Simulation summary

Within HISS, AgCuIn2S2Te2 (space group C2) is found to have a mean atomic volume of 27.1 Å³/atom.

Within DFT-HSE06, CsScCdI6 (space group P312) is found to have a CBM effective mass of 0.91 m0.

W2GeP (space group P4mm) was studied in HSEsol (remark: without LO-TO splitting), where its maximum zone-center phonon frequency (no LO-TO splitting) equals 341 cm^-1.

Within DFT-PBEsol, LuInS2 (space group R3m) is found to have a mean atomic volume of 23.5 Å³/atom.

VTi3C2N2 (space group P4/mmm) was studied in SevenNet-0 (machine-learned potential), where its polycrystalline shear modulus in the Voigt-Reuss-Hill approximation equals 146.6 GPa, its E_VRH equals 377.9 GPa, its elastic modulus C11 equals 569.7 GPa, its elastic modulus C12 equals 176.4 GPa, its elastic modulus C13 equals 163.8 GPa and its elastic modulus C33 equals 543.4 GPa.

Within GFN1-xTB (tight binding), SnSi2 (space group C2/m) is found to have a mean atomic volume of 24.9 Å³/atom.

Within rVV10, Pb3O4 (space group P21/c) (constrained to the Sn3O4 lattice) (remark: without LO-TO splitting) is found to have a maximum zone-center phonon frequency (no LO-TO splitting) of 581 cm^-1. Experimentally, unstrained Pb3O4 (minium, P42/mbc) has a highest zone-centre phonon of 548 cm⁻¹ (powder, 295 K, micro-Raman).

SrPt2ZnCd (space group I-4m2) (constrained to the SrPt2ZnIn lattice) was studied in DFT-PBEsol, where its resistivity ρ at 300 K equals 13.8 μΩ-cm.

Within DFT-HSE06, Ga2PSb (space group P3m1) is found to have a calculated band-gap energy of 0.00 eV.

Na2TaBiO6 (space group R3) (at 2 gigapascals) was studied in DFT-HSE06, where its calculated band-gap energy equals 2.88 eV.

Within DFT-PBEsol, Ta2P3 (space group P-6m2) (remark: doubtful) is found to have a ρ × λ parallel to the c axis of 26.51 10⁻¹⁶ Ω m².

Within PET-OMAD-S (machine-learned potential), Sc3RuRh2Ga3 (space group P-62m) is found to have an elastic modulus C44 of 57.75 GPa, a Voigt-Reuss-Hill Poisson ratio ν_VRH of 0.350, a polycrystalline longitudinal sound velocity of 4.935 km/s, a S-wave velocity of the polycrystalline material of 2.371 km/s and a θ_D from the mean sound velocity of 314.7 K.

InAl4N5 (space group I-4) was studied in SCAN+rVV10, where its calculated minimum vertical band gap equals 3.331 eV. As measured, Al0.8In0.2N (alloy, P63mc) has a band gap of 4.24 eV (film, along c, 300 K, spectroscopic ellipsometry).

CsVTe3 (space group C2221) was studied in DFT-r2SCAN, where its formation energy from the elements equals -0.69 eV/atom.

InAlO3 (space group R3c) was studied in DFT-PBEsol, where its polycrystalline shear modulus in the Voigt-Reuss-Hill approximation equals 101.3 GPa, its E_VRH equals 256.2 GPa, its elastic modulus C11 equals 375.1 GPa, its elastic modulus C12 equals 155.5 GPa and its elastic modulus C13 equals 92.26 GPa.

Within DFT-PBEsol, TiMoCN (space group P31m) (constrained to the HfMoCN lattice) is found to have a density of states N(E) averaged over approximately E_F ± 0.4 eV of 0.486 states/eV per atom.